DFT results

Q: What does DFT-r2SCAN give for Rb4KAg3F12 [I4/mmm, No. 139]?
A: The theoretical bandgap energy is 0.36 eV.

Q: What does DFT-HSE06 give for Cs2KAsO4 [P21/m, No. 11]?
A: The theoretical bandgap energy is 5.43 eV.

Q: What does DFT-HSE06 give for RbPr2CuS4 [Cmcm, No. 63] (remark: 4f levels left out)?
A: The theoretical bandgap energy is 1.77 eV.

Q: What does DFT-HSE06 give for Na4Ce3BiS8 [R-3m, No. 166]?
A: The theoretical bandgap energy is 3.17 eV.

Task: estimate the DFT-HSE06 result for ordered K0.8Na0.2I [R-3m, No. 166].
Answer: theoretical bandgap energy 4.91 eV

Task: estimate the DFT-r2SCAN result for LaYAuZn [P4mm, No. 99].
Answer: theoretical bandgap energy 0.00 eV

Q: What does DFT-HSE06 give for Rb2TaBr5Cl [I4mm]?
A: The theoretical bandgap energy is 1.36 eV.

Q: What does DFT-HSE06 give for NpI4Cl [I4/m, No. 87]?
A: The theoretical bandgap energy is 0.65 eV.

Q: What does DFT-HSE06 give for Sm3Fe5O12 garnet (remark: 4f levels left out)?
A: The theoretical bandgap energy is 3.16 eV.

Q: What does DFT-r2SCAN give for Hf4SnSb7 [Pm, No. 6]?
A: The theoretical bandgap energy is 0.00 eV.

Q: What does DFT-HSE06 give for RbKTl2Br4 [P2/m]?
A: The theoretical bandgap energy is 4.07 eV.

Q: What does DFT-r2SCAN give for Sr6In5 [Immm, No. 71]?
A: The theoretical bandgap energy is 0.00 eV.

Task: estimate the r2SCAN+rVV10 result for SrAg2SnSe2S2 [C2, No. 5].
Answer: theoretical bandgap energy 0.35 eV

Task: estimate the r2SCAN+rVV10 result for RbPbSnBr5 [C2/c, No. 15].
Answer: theoretical bandgap energy 2.72 eV

Q: What does DFT-HSE06 give for Nd3CoAlS7 [P63, No. 173] (remark: 4f levels left out)?
A: The theoretical bandgap energy is 2.03 eV.

Q: What does DFT-HSE06 give for Ba2ZnGeO [P21/m, No. 11]?
A: The theoretical bandgap energy is 0.61 eV.

Q: What does DFT-HSE06 give for MnTiO3 [R-3c]?
A: The theoretical bandgap energy is 3.22 eV.

Task: estimate the DFT-r2SCAN result for K2BaPu3O12 [P-1].
Answer: theoretical bandgap energy 1.08 eV

Q: What does DFT-HSE06 give for delafossite palladium cobaltate?
A: The theoretical bandgap energy is 0.00 eV.
In the lab, it shows a band gap of 0 eV (a metal, no gap).

Q: What does DFT-HSE06 give for Rb2CaCd2O4 [C2/m, No. 12]?
A: The theoretical bandgap energy is 2.54 eV.

Q: What does DFT-HSE06 give for Cd2OS [P3m1, No. 156]?
A: The theoretical bandgap energy is 0.52 eV.

Task: estimate the DFT-r2SCAN result for BaCaSn2O6 [Pmn21, No. 31].
Answer: theoretical bandgap energy 2.44 eV

Task: estimate the DFT-HSE06 result for NaNpTaO6 [P-31c, No. 163].
Answer: theoretical bandgap energy 3.57 eV

Q: What does DFT-HSE06 give for KTl2F3 [Immm]?
A: The theoretical bandgap energy is 3.82 eV.